First-principles data

Q: What does hybrid DFT (HSE06) give for monoclinic magnesium manganese sulfide (MgMn₂S₄) [P2/m]?
A: The ε_∞ is 9.48, the index of refraction is 3.08, the refractive index anisotropy (Δn) is 0.841, the sub-gap reflectivity R is 0.260 and the electronic dipole polarizability is 23.0 Å³ per formula unit.

Task: estimate the hybrid DFT (HSE06) result for hexagonal tungsten(IV) sulfide (WS₂) [P6̄m2].
Answer: ε_∞ 9.03, index of refraction 3.01, refractive index anisotropy (Δn) 1.457, sub-gap reflectivity R 0.251 and electronic dipole polarizability 10.3 Å³ per formula unit
When WS2 (3R, R3m) is measured, the electronic permittivity is 6.8 (along c, from reflectance at 0.83 um, at liquid-nitrogen temperature). When WS2 (P63/mmc) is measured, the size of the birefringence is 1.31 (roughly, optically negative, for light of 1,550 nm, by spectroscopic ellipsometry, on exfoliated multilayer flakes). When WS2 (layered, uniaxial, P63/mmc) is measured, the refractive index is 2.44 (at 1550 nm, along c, spectroscopic ellipsometry).

Q: What does hybrid DFT (HSE06) give for tetragonal Ti₂GeO₆ [P4₂/mnm]?
A: The ε_∞ is 5.28, the index of refraction is 2.30, the refractive index anisotropy (Δn) is 0.168, the sub-gap reflectivity R is 0.155 and the electronic dipole polarizability is 12.7 Å³ per formula unit.

Task: estimate the hybrid DFT (HSE06) result for cubic dimagnesium plumbide (Mg₂Pb) [Fm3̄m].
Answer: ε_∞ 20.0, index of refraction 4.47, refractive index anisotropy (Δn) 0.000, sub-gap reflectivity R 0.402 and electronic dipole polarizability 16.4 Å³ per formula unit

Q: What does DFT (r2SCAN) give for orthorhombic Ca₄N₂Se [Cmcm]?
A: The ε_∞ is 5.89, the ionic contribution to the dielectric constant is 17.1, the index of refraction is 2.43, the refractive index anisotropy (Δn) is 0.028, the sub-gap reflectivity R is 0.174 and the electronic dipole polarizability is 20.4 Å³ per formula unit.

Task: estimate the r2SCAN+U and HSE06 result for monoclinic silver manganese oxide (AgMnO₂) [C2/m].
Answer: ε_∞ 5.83, ionic contribution to the dielectric constant 4.03, index of refraction 2.42, refractive index anisotropy (Δn) 0.357, sub-gap reflectivity R 0.172 and electronic dipole polarizability 7.43 Å³ per formula unit

Task: estimate the r2SCAN+U and HSE06 result for ScVF6 [Fm-3m] (remark: has imaginary modes).
Answer: ε_∞ 2.14, index of refraction 1.46, refractive index anisotropy (Δn) 0.000, sub-gap reflectivity R 0.035, electronic dipole polarizability 8.10 Å³ per formula unit and highest infrared-active longitudinal optical mode frequency 703 cm-1

Q: What does DFT (r2SCAN) give for double perovskite La₂ZnPtO₆?
A: The ε_∞ is 5.76, the ionic contribution to the dielectric constant is 15.0, the index of refraction is 2.40, the refractive index anisotropy (Δn) is 0.031, the sub-gap reflectivity R is 0.169 and the electronic dipole polarizability is 18.5 Å³ per formula unit.

Task: estimate the DFT (r2SCAN) result for thortveitite-type dimagnesium diphosphate.
Answer: ε_∞ 2.63, ionic contribution to the dielectric constant 5.66, index of refraction 1.62, refractive index anisotropy (Δn) 0.033, sub-gap reflectivity R 0.056 and electronic dipole polarizability 9.88 Å³ per formula unit
Experiment gives Mg2P2O7 (P21/c) a refractive index of 1.602.

Q: What does DFT (r2SCAN) give for orthorhombic magnesium cadmium oxide (MgCdO₂) [Pmmn]?
A: The ε_∞ is 4.24, the ionic contribution to the dielectric constant is 14.8, the index of refraction is 2.06, the refractive index anisotropy (Δn) is 0.099, the sub-gap reflectivity R is 0.120 and the electronic dipole polarizability is 5.58 Å³ per formula unit.

Q: What does hybrid DFT (HSE06) give for Y3ScO6 [R-3]?
A: The ε_∞ is 3.63, the index of refraction is 1.91, the refractive index anisotropy (Δn) is 0.020, the sub-gap reflectivity R is 0.097 and the electronic dipole polarizability is 15.7 Å³ per formula unit.

Task: estimate the PBEsol+U result for trigonal strontium rhodium ruthenium oxide (SrRhRuO₆) [P312].
Answer: ε_∞ 18.6, ionic contribution to the dielectric constant 8.31, index of refraction 4.32, refractive index anisotropy (Δn) 2.745, sub-gap reflectivity R 0.389 and electronic dipole polarizability 24.8 Å³ per formula unit

Task: estimate the DFT (r2SCAN) result for HfTiO4 [P2/c].
Answer: ε_∞ 5.46, ionic contribution to the dielectric constant 22.8, index of refraction 2.34, refractive index anisotropy (Δn) 0.153, sub-gap reflectivity R 0.161 and electronic dipole polarizability 8.97 Å³ per formula unit
Experiment gives HfTiO4 (orthorhombic, Pbcn) a refractive index of 2.08 (film, at 550 nm, as deposited, XPS Hf:Ti 0.48:0.52).

Task: estimate the hybrid DFT (HSE06) result for monoclinic C₅H₆BiCl₄N [Cc].
Answer: ε_∞ 3.16, index of refraction 1.78, refractive index anisotropy (Δn) 0.108, sub-gap reflectivity R 0.078 and electronic dipole polarizability 25.6 Å³ per formula unit

Q: What does DFT (r2SCAN) give for monoclinic Sr₂BN₂I [P2₁/m]?
A: The ε_∞ is 3.56, the ionic contribution to the dielectric constant is 4.06, the index of refraction is 1.89, the refractive index anisotropy (Δn) is 0.051, the sub-gap reflectivity R is 0.094 and the electronic dipole polarizability is 15.9 Å³ per formula unit.

Q: What does hybrid DFT (HSE06) give for triclinic chromium titanium oxide (Cr₂Ti₄O₁₁) [P1̄]?
A: The ε_∞ is 5.68, the index of refraction is 2.38, the refractive index anisotropy (Δn) is 0.166, the sub-gap reflectivity R is 0.167 and the electronic dipole polarizability is 25.5 Å³ per formula unit.

Task: estimate the DFT (r2SCAN) result for herderite (CaBe(PO₄)F).
Answer: ε_∞ 2.57, ionic contribution to the dielectric constant 4.40, index of refraction 1.60, refractive index anisotropy (Δn) 0.029, sub-gap reflectivity R 0.054 and electronic dipole polarizability 7.24 Å³ per formula unit
As measured, CaBe(PO4)F (P21/c) has a refractive index of 1.578 (herderite, at 589 nm, middle principal value).

Task: estimate the hybrid DFT (HSE06) result for cubic barium ruthenium hydride (Ba₂RuH₆) [Fm3̄m].
Answer: ε_∞ 3.98, index of refraction 2.00, refractive index anisotropy (Δn) 0.000, sub-gap reflectivity R 0.110 and electronic dipole polarizability 15.4 Å³ per formula unit

Task: estimate the hybrid DFT (HSE06) result for beta-K2SO4-type caesium tetrachlorozincate.
Answer: ε_∞ 2.60, index of refraction 1.61, refractive index anisotropy (Δn) 0.014, sub-gap reflectivity R 0.055 and electronic dipole polarizability 18.6 Å³ per formula unit
In the lab, Cs2ZnCl4 (Pnma) shows a refractive index of 1.59 (at 589 nm, middle principal value).

Task: estimate the DFT (r2SCAN) result for rhombohedral vanadium iron germanide (V₂Fe₃Ge₂) [R3m].
Answer: ε_∞ 33.3, ionic contribution to the dielectric constant 40.9, index of refraction 5.77, refractive index anisotropy (Δn) 0.159, sub-gap reflectivity R 0.497 and electronic dipole polarizability 18.8 Å³ per formula unit

Task: estimate the hybrid DFT (HSE06) result for monoclinic MnSiS₄ [C2/m].
Answer: ε_∞ 9.49, index of refraction 3.08, refractive index anisotropy (Δn) 1.228, sub-gap reflectivity R 0.260 and electronic dipole polarizability 19.4 Å³ per formula unit

Q: What does hybrid DFT (HSE06) give for orthorhombic germanous oxide (GeO) [Pmn2₁]?
A: The ε_∞ is 5.94, the index of refraction is 2.44, the refractive index anisotropy (Δn) is 0.276, the sub-gap reflectivity R is 0.175 and the electronic dipole polarizability is 4.55 Å³ per formula unit.
Experimentally, GeO (amorphous) has a refractive index of 1.78.

Task: estimate the hybrid DFT (HSE06) result for benitoite-type BaSnSi₃O₉.
Answer: ε_∞ 2.68, index of refraction 1.64, refractive index anisotropy (Δn) 0.019, sub-gap reflectivity R 0.059 and electronic dipole polarizability 16.8 Å³ per formula unit
Experiment gives it a refractive index of 1.685 (pabstite, at 589 nm, in the basal plane).

Task: estimate the DFT (r2SCAN) result for monoclinic Na₄B₂O₅ [C2/c].
Answer: ε_∞ 2.35, ionic contribution to the dielectric constant 3.75, index of refraction 1.53, refractive index anisotropy (Δn) 0.053, sub-gap reflectivity R 0.044 and electronic dipole polarizability 9.12 Å³ per formula unit